Simulation summary

Fe3B (triiron boride) in I-42m, No. 121 (+1.5% biaxial strain in the (001) plane) was studied in HISS, where its computed bandgap equals 0.00 eV.

PtSe in R-3m, No. 166 was studied in HISS, where its computed bandgap equals 0.00 eV.

Pt3Ag7 in C2/m, No. 12 (+1.5% biaxial strain in the (001) plane) was studied in HSE06, where its computed bandgap equals 0.00 eV.

Within vdW-DF, scheelite-type yttrium vanadate (at 3 GPa) is found to have a computed bandgap of 2.94 eV. Experimentally, YVO4 (zircon, I41/amd) at ambient pressure has a band gap of 3.8 eV (single crystal, optical absorption and reflectance).